DFT-PBEsol gives the (010) surface of GeZrO4 (Cmmm) (13.4 Å film) an IP of 7.4 eV. HSE06@PBE predicts that the (110) facet of ordered Hf0.5Zr0.5O2 (#88) (film thickness 5.4 Å) has a CBM depth below vacuum of 1.7 eV. DFT-PBEsol predicts that ilmenite NaSbO3 (R-3) has a mean atomic volume of 13 A^3/atom. In the lab, it shows a volume of 12.92 Å³/atom (diffraction). PET-MAD-S 1.6 (machine-learned potential) gives the (100) facet of In3P2As (#139) (film thickness 5.9 Å) a γ_surf of 0.7 J m-2. DFT-PBE predicts that the (100) facet of ordered Hf0.5Ti0.5O2 (#12) (film thickness 15.0 Å) has a CBM depth below vacuum of 4.0 eV. DFT-PBE predicts that ordered Si0.5Ge2.5C2 (#8) has a mean atomic volume of 14 A^3/atom. DFT-HSE06 predicts that the (100) facet of HfSiO4 (#113) (film thickness 4.5 Å) has a CBM depth below vacuum of 2.6 eV. HSE06@PBE gives the (11-20) facet of NaLaOSe (#160) (film thickness 12.0 Å) an IP of 4.7 eV. DFT-PBEsol gives Sc substituting for Ti (site 2 of 3) in TaTi3Si4 (Pmmm) (1 in 12) a substitutional energy of 0.4 eV. HSE06@PBE gives the (100) facet of ordered Ga0.8Al0.2As (#44) (film thickness 6.0 Å) an IP of 5.4 eV. DFT-PBE predicts that a neutral Ag vacancy defect (v_Ag) in W3Ag (#10) (silver-rich, 24 atoms/cell) has a defect formation enthalpy ΔHf of 0.9 eV. AM05 gives double perovskite Sr2MgMoO6 (#87) a calculated band gap Eg of 2.3 eV. In the lab, Sr2MgMoO6 (I4/m) shows a band gap of 2.7 eV (powder, diffuse reflectance). DFT-PBEsol predicts that the (100) facet of AuCuAl4 (#97) (film thickness 6.1 Å) has a DOS within ~0.2 eV of EF of 0.463 states/eV per atom. PET-OMat-S (machine-learned potential) predicts that GaAlNP (#31) has a θD^el of 530.6 K. DFT-PBE gives MoPt2Si3 (#26) a DOS within ~0.4 eV of EF of 0.219 states/eV per atom. PW91 gives Ba2SO5 (#12) a calculated band gap Eg of 3.3 eV. DFT-PBE predicts that the (101) facet of CuAl2-type CrSb2 (#140) (film thickness 10.8 Å) has a DOS within ~0.2 eV of EF of 0.764 states/eV per atom, a spin polarisation in the vicinity of the Fermi level of 10.75 % and a maximum site-projected spin moment of 2.715 μB. PBE+D3(BJ) gives a 2D sheet of Mo3S4Se2 (#8) (layer number N = 1) a calculated band gap Eg of 1.7 eV. PBE+D3(BJ) predicts that a 2D sheet of BiSbTe3 (#160) (2-layer-thick film) (remark: doubtful) has a CBM depth below vacuum of 4.3 eV. PET-OMat-S (machine-learned potential) gives zinc-blende Si0.5Ge0.5 a mean atomic volume of 22 A^3/atom. DFT-r2SCAN gives the (11-20) facet of In2NP (#156) (film thickness 3.9 Å) a γ_surf of 0.5 J m-2. DFT-r2SCAN gives Ga3AsP2O12 (#5) an E_form of -2.1 eV atom⁻¹. DFT-r2SCAN gives Al substituting for Zn (site 1 of 3) in HgZn3Te4 (P3m1) (8.33% Al) an a-axis lattice constant of 4.404 Å, a unit-cell edge length c of 14.56 Å, an average of the 4 shortest interatomic distances from the doping site of 2.679 Å and a change in cell volume per atom of 1.105 %. DFT-PBE gives a Si dopant on an Al site (Si_Al) (site 1 of 2) in ordered In0.2Ga0.4Al0.4As (#8) (on 1 of 6 sublattice sites) a calculated energy of the lowest unoccupied state relative to the highest occupied state of 0.000 eV. DFT-r2SCAN predicts that β-Li2SO4 (remark: doubtful) has a unit-cell edge length c of 8.212 Å. Measurements on Li2SO4 (P21/c) find c = 8.239 Å (diffraction, on the paper's own axes). DFT-PBEsol gives Zr4CP4 (#139) an a-axis lattice constant of 4.586 Å, a unit-cell edge length c of 20.18 Å, a crystallographic density Dx of 3.919 g/cc, an average nearest-neighbor distance of 2.438 Å and a closest atom–atom distance of 2.293 Å. TPSS gives the (110) facet of zinc-blende HgSe (#216) (film thickness 11.1 Å) (remark: doubtful: it includes the strain energy of another functional's geometry) a γ_surf of 0.1 J m-2. DFT-PBEsol gives ordered Sn0.6Si0.2Ge0.2 (#6) a mean atomic volume of 29 A^3/atom. DFT-PBE gives monoclinic Cr3Se4 an a-axis lattice constant of 13.32 Å, a lattice constant b of 3.675 Å, a unit-cell edge length c of 6.433 Å, a crystallographic density Dx of 5.595 g/cc, an average nearest-neighbor distance of 2.548 Å and an angle β between the conventional lattice vectors a and c of 117.2 °. In experiments on it, b = 3.607 Å (diffraction, on the paper's own axes) and the density is 5.818 g/cm³ (monoclinic, NiAs-related, X-ray density, X-ray diffraction). DFT-r2SCAN predicts that the (11-20) facet of Ga3P2As (#156) (film thickness 7.8 Å) has a calculated band gap Eg of 1.4 eV. PBE0 gives SnF4 (#139) a calculated band gap Eg of 6.0 eV. PET-OMat-S (machine-learned potential) gives MgMn6Al2GaAs3 (#187) a mean atomic volume of 14 A^3/atom.